Simulation summary

According to GGA-PBEsol, ZnI2O6 (P21) (-0.75% biaxial strain in the (001) plane) has an average volume per atom of 14 Å³ per atom.
At the GGA-PBE level, MoTiN2 (P-6m2) shows an average volume per atom of 10 Å³ per atom.
At the SevenNet-l3i5 (machine-learned potential) level, NiSnO3 (R-3) shows an average volume per atom of 12 Å³ per atom.
According to PET-MAD-S 1.6 (machine-learned potential), TeMoSe6 (P4/mmm) (at 5 GPa) has an average volume per atom of 31 Å³ per atom.
At the r²SCAN level, MgZnSn4O10 (Amm2) shows an average volume per atom of 13 Å³ per atom.
According to SevenNet-l3i5 (machine-learned potential), Ag2S (silver sulfide) (Cmcm) has an average volume per atom of 22 Å³ per atom. Experiment gives Ag2S (P21/c) a volume of 18.90 Å³/atom (diffraction).
At the revPBE level, Ti3SrBa2O9 (P4mm) shows an average volume per atom of 13 Å³ per atom.
At the GGA-PBE level, Rb2SnI6 (Fm-3m) (+2.4% biaxial strain in the (001) plane) shows an average volume per atom of 47 Å³ per atom. In the lab, unstrained Rb2SnI6 (Fm-3m) shows a volume of 43.36 Å³/atom (diffraction).
At the GGA-PBE level, ZrHf2C2N (P3m1) shows an average volume per atom of 12 Å³ per atom.
At the PET-OMat-S+D3(BJ) (machine-learned potential) level, BiScSe2Te (R3m) shows an average volume per atom of 27 Å³ per atom.
At the GGA-PBEsol level, Sr2ZrSnO6 (Fm-3m) shows an average volume per atom of 14 Å³ per atom.
According to GGA-PBEsol, MoN (molybdenum mononitride) (P63mc) (at 8 GPa) has an average volume per atom of 11 Å³ per atom.
At the MACE-MPA-0 (machine-learned potential) level, CsCl-type nickel monoaluminide (at 1.5 GPa) shows an average volume per atom of 12 Å³ per atom. When NiAl (Pm-3m) at ambient pressure is measured, the volume is 11.96 Å³/atom (diffraction).
At the GGA-PBEsol level, delta′-Al3Li (Pm-3m) (-0.75% uniaxial strain along [111]) shows an average volume per atom of 16 Å³ per atom.
At the PET-OMAD-S (machine-learned potential) level, CuPd3 (Cmmm) shows an average volume per atom of 14 Å³ per atom.
At the GGA-PBEsol level, Zr2HfN3 (Cm) (+1.2% uniaxial strain along [001]) shows an average volume per atom of 12 Å³ per atom.
According to PBEsol+D3, AlSb (aluminum antimonide) has an average volume per atom of 29 Å³ per atom. Experimentally, it has a volume of 28.86 Å³/atom (diffraction).
According to r²SCAN, Sc2BiLaO6 (P4/mmm) has an average volume per atom of 13 Å³ per atom.
According to GGA-PBEsol, ZrHf3O8 (P-42m) (-3% uniaxial strain along [001]) has an average volume per atom of 11 Å³ per atom.
According to GGA-PBEsol, MoSiC2 (P3m1) (at 8 GPa) has an average volume per atom of 11 Å³ per atom.
According to PET-OMAD-S (machine-learned potential), ZrTiSr2O6 (P4/mmm) (at 4.5 GPa) has an average volume per atom of 13 Å³ per atom.
According to GGA-PBEsol, AgAlO2 (silver aluminate) (R-3m) has an average volume per atom of 10 Å³ per atom. Measurements on AgAlO2 (P63/mmc) find a volume of 11.09 Å³/atom (diffraction).
At the GGA-PBE level, Al2YTiO6 (P-3m1) shows an average volume per atom of 11 Å³ per atom.
According to PET-MAD-S 1.6+D3(BJ) (machine-learned potential), AlN (aluminum nitride) (-0.8% biaxial strain in the (10-10) plane) has an average volume per atom of 10 Å³ per atom. In the lab, unstrained AlN (P63mc) shows a volume of 10.43 Å³/atom (diffraction).
At the GGA-PBEsol level, ScNbO4 (scandium niobate) (I-4m2) shows an average volume per atom of 13 Å³ per atom.
According to MACE-MPA-0+D3(BJ) (machine-learned potential), MgSn2ZnO4 (P4/nmm) (at 1 GPa) has an average volume per atom of 14 Å³ per atom.
According to SevenNet-0 (machine-learned potential), Zn2SrGe2 (I4/mmm) has an average volume per atom of 21 Å³ per atom.
According to MACE-MPA-0 (machine-learned potential), stannite CZTSe (+3% biaxial strain in the (001) plane) has an average volume per atom of 24 Å³ per atom. Experiment gives unstrained Cu2ZnSnSe4 (I-42m) a volume of 22.93 Å³/atom (diffraction).
According to r²SCAN, GeSi2C2Sn (Imm2) has an average volume per atom of 15 Å³ per atom.
According to GGA-PBE, NbW2TiO8 (Pmmm) (+3% uniaxial strain along [010]) has an average volume per atom of 12 Å³ per atom.
At the LDA level, CSiO4 (R-3m) (at 8 GPa) shows an average volume per atom of 13 Å³ per atom.
At the GGA-PBE level, Zn2Li2PAs (R3m) (+2.4% biaxial strain in the (0001) plane) shows an average volume per atom of 17 Å³ per atom.